Simulation summary

orthorhombic Pd₅Ag₂Cu₂Sn₃ in No. 44 by PBEsol → volume per atom 16 Å^3/atom
TiTa2C in Cmmm by r2SCAN → volume per atom 15 Å^3/atom
orthorhombic AgTlMnTe₂ in No. 22 by MACE-MPA-0 (machine-learned potential) → volume per atom 30 Å^3/atom
monoclinic C₆H₈N₂O₂ in No. 14 by LDA (remark: doubtful: it relaxed to a cell whose proportions differ from the given one's by over 8%) → volume per atom 8 Å^3/atom; vs measured: volume = 9.31 Å³/atom (293 K, diffraction)
orthorhombic NbWMo₂Se₈ in No. 44 by rev-vdW-DF2 → volume per atom 21 Å^3/atom
rhombohedral NiB₂SiO₆ in No. 148 by r2SCAN → volume per atom 8 Å^3/atom
tetragonal hafnium disulfide in No. 137 by r2SCAN → volume per atom 20 Å^3/atom
tetragonal NiAu₄ in No. 139 by PBEsol → volume per atom 16 Å^3/atom
monoclinic C₂₈H₁₈N₂O₂ in No. 14 by optPBE-vdW → volume per atom 10 Å^3/atom; vs measured: volume = 9.75 Å³/atom (296 K, diffraction)
monoclinic Zr₂S₃Se in No. 6 by r²SCAN+D3(BJ) → volume per atom 23 Å^3/atom
orthorhombic WNb in No. 65 by PET-OMAD-S (machine-learned potential) → volume per atom 17 Å^3/atom
monoclinic C₁₀H₁₀O₂S₂ in No. 15, biaxially strained by -1.5% in the (010) plane by r²SCAN+D3(BJ) → volume per atom 10 Å^3/atom; vs measured: unstrained C10H10O2S2 (C2/c): volume = 10.54 Å³/atom (153 K, diffraction)
triclinic C₂₀H₁₄N₂O₈ in No. 2 by SevenNet-l3i5+D3(BJ) (machine-learned potential) → volume per atom 10 Å^3/atom; vs measured: volume = 9.84 Å³/atom (296 K, diffraction)
trigonal PdTeSe in No. 164 by HSE06+D3(BJ) → volume per atom 21 Å^3/atom
tetragonal Pb₂SnS₃ in No. 139 by r2SCAN → volume per atom 26 Å^3/atom
monoclinic CuAgSi₄Sb₆ in No. 8 by PBEsol → volume per atom 27 Å^3/atom
triclinic ZrTiS₆ in No. 2 by r²SCAN+D3(BJ) → volume per atom 20 Å^3/atom
orthorhombic Gd₃Si₇ in No. 65 by HSE06 → volume per atom 19 Å^3/atom
TlSe-type InGaSe₂ in No. 140, +2.4% axial strain in the [110] direction by HISS → volume per atom 26 Å^3/atom
monoclinic Cu₂SiSe₃ in No. 9, biaxially strained by +1.5% in the (100) plane by PET-OMat-S (machine-learned potential) → volume per atom 22 Å^3/atom
Hf4TiS5Se5 in P3m1, +1% biaxial strain in the (0001) plane by PET-MAD-S 1.6+D3(BJ) (machine-learned potential) → volume per atom 23 Å^3/atom
trigonal TlMgSbBr₆ in No. 162 by r2SCAN → volume per atom 36 Å^3/atom
monoclinic TaTiPtSe₆ in No. 8, 1 GPa by rev-vdW-DF2 (remark: doubtful: this method may have relaxed the cell to another structure than the given one) → volume per atom 21 Å^3/atom
tetragonal barium zirconate in No. 140 by r2SCAN → volume per atom 15 Å^3/atom; vs measured: BaZrO3 (Pm-3m): volume = 14.73 Å³/atom (diffraction)
tetragonal YCoIn₅ in No. 123 by PBEsol → volume per atom 21 Å^3/atom
rhombohedral Ti₂IrGa₃ in No. 166 by PET-OMat-S (machine-learned potential) → volume per atom 16 Å^3/atom
Si3N in Cmmm, at 3 GPa by vdW-DF2 → volume per atom 25 Å^3/atom
GeSiO3 in P2/c by PBEsol → volume per atom 14 Å^3/atom
Hf3Mo4 in I4/mmm by r2SCAN → volume per atom 18 Å^3/atom
orthorhombic RuSb in No. 62, biaxially strained by +0.8% in the (010) plane by vdW-DF2 → volume per atom 21 Å^3/atom; vs measured: unstrained RuSb (Pnma): volume = 18.15 Å³/atom (diffraction)
tetragonal YbPd₂Pt in No. 123 by HSE06 → volume per atom 17 Å^3/atom
Bi2GaS4Cl in C2/m, at 1.5 GPa by HSE06 → volume per atom 23 Å^3/atom